We ran r²SCAN+rVV10 on FrMnTe2 (C2/c, no. 15) and found that its cell volume per atom is 39 Å3/atom.

We ran r²SCAN+U+rVV10 on FrNaFe2Cl8 (C2/m, no. 12) and found that its cell volume per atom is 30 Å3/atom.

When PdAgSb6 (C2/m, no. 12) is calculated with r²SCAN+rVV10, the cell volume per atom is 28 Å3/atom.

When Ag2Mg(CO3)2 (C2/m, no. 12) is calculated with r2SCAN meta-GGA, the cell volume per atom is 11 Å3/atom.

When YPd4Ge12 (Im-3, no. 204) is calculated with r2SCAN meta-GGA, the cell volume per atom is 19 Å3/atom.

When TlEu2Se3 (Immm) is calculated with r²SCAN+rVV10, the cell volume per atom is 29 Å3/atom.

We ran r²SCAN+U on Zn2FeRh3O8 (R-3m) and found that its cell volume per atom is 11 Å3/atom.

When V11W2 (R-3m, no. 166) is calculated with r2SCAN meta-GGA, the cell volume per atom is 14 Å3/atom.

When K4NaZn3F12 (Im-3m, no. 229) is calculated with r2SCAN meta-GGA, the cell volume per atom is 14 Å3/atom.

We ran r2SCAN meta-GGA on LaMn2Ni3 (P6/mmm, no. 191) and found that its cell volume per atom is 16 Å3/atom.

When C6H14Cl5MoN2O2 (P-1, no. 2) is calculated with r²SCAN+rVV10, the cell volume per atom is 12 Å3/atom. Measurements on C6H14Cl5MoN2O2 (P-1) find a volume of 12.09 Å³/atom (100 K, diffraction).

When ZrPSe (Immm) is calculated with r2SCAN meta-GGA, the cell volume per atom is 19 Å3/atom.

When C15H11FN2O3S (P-1) is calculated with r²SCAN+rVV10, the cell volume per atom is 10 Å3/atom.

When YIrGa5 (P4/mmm) is calculated with r2SCAN meta-GGA, the cell volume per atom is 18 Å3/atom.

When Sr2PdAuAs2 (P-6m2, no. 187) is calculated with r2SCAN meta-GGA, the cell volume per atom is 24 Å3/atom.

We ran r2SCAN meta-GGA on Rh2PdAl3 (P4/mmm, no. 123) and found that its cell volume per atom is 14 Å3/atom.